crystal; symmetry; method; volume [A^3/atom]; observed
cubic potassium aluminate; Fd3̄m; DFT-r2SCAN; 15.9; KAlO2 (Pbca): volume = 14.35 Å³/atom (diffraction)
cubic intermetallic LiSr₂Bi; Fm3̄m; DFT-HSE06; 34.4; -
trigonal C1 Sb2 Ta2; P3̄m1; r2SCAN+rVV10; 19.1; -
orthorhombic intermetallic SrNiInSn₃; Cmcm; DFT-r2SCAN; 24.3; -